Computed values

At the PBE level, LiZn$_3$B (P6/mmm, no. 191) (at 9 GPa) shows a volume change of -10.16 %.
At the PBE level, bismuth oxyselenide (I4/mmm, no. 139) shows a single-crystal elastic constant C33 of 113.8 GPa and a single-crystal elastic constant C44 of 9.44 GPa.
At the LDA level, Ag$_4$GeSiSb$_4$ (Amm2, no. 38) shows a theoretical bandgap energy of 0.00 eV.
According to LDA, CdMn$_2$SnO$_6$ (R3, no. 146) has a max. atomic spin moment m$_s$ of 3.741 μB.
At the r2SCAN level, Cd4Rh2HgSi (R3m) shows a density of states within about 0.2 eV of the Fermi energy of 0.358 states/eV per atom.
According to revPBE, FePtNi$_6$ (Pmm2, no. 25) has a density of states within about 0.2 eV of the Fermi energy of 1.238 states/eV per atom, a spin polarization P close to the Fermi level of -70.28 % and a max. atomic spin moment m$_s$ of 2.921 μB.
At the PBEsol level, W$_3$Nb$_3$Co$_7$ (R3m, no. 160) shows a crystallographic density D$_x$ of 12.44 g/cm³, an average nearest-neighbor distance of 2.482 Å, a unit-cell edge length a of 4.742 Å, a lattice constant c of 25.55 Å and an avg. 1NN shell distance (Nb site) of 2.816 Å.
According to GFN1-xTB (tight binding), SnSi$_7$ (R3, no. 146) (at 4.5 GPa) has a frequency of the lowest Γ-point optical mode (negative values denote imaginary frequencies) of 56.37 cm-1.
At the LDA level, SiCO$_4$ (Cmmm, no. 65) (remark: doubtful) shows a b-axis length of 5.955 Å, a lattice constant c of 2.423 Å, an average nearest-neighbor distance of 1.622 Å, a distance from oxygen to the closest atom in its first coordination shell of 1.581 Å and a maximum distance from O to its first-shell neighbors of 1.837 Å.
According to r2SCAN, TlNb$_4$O$_5$F (P4/mmm, no. 123) has a crystallographic density D$_x$ of 7.585 g/cm³, an average nearest-neighbor distance of 2.178 Å, a unit-cell edge length a of 4.168 Å, a lattice constant c of 8.505 Å and an average of the 12 shortest interatomic distances from the Tl site of 2.983 Å.
According to PBE+D3(BJ), BiSbSeTe$_2$ (R3m, no. 160) (remark: without LO-TO splitting) has a highest optical phonon frequency at Γ of 170 cm-1.
According to r2SCAN+rVV10, trigonal lithium niobate has a theoretical direct gap E$_g$,dir of 3.908 eV. In experiments on LiNbO3 (R3c), the smallest direct gap is 4.12 eV (optical absorption).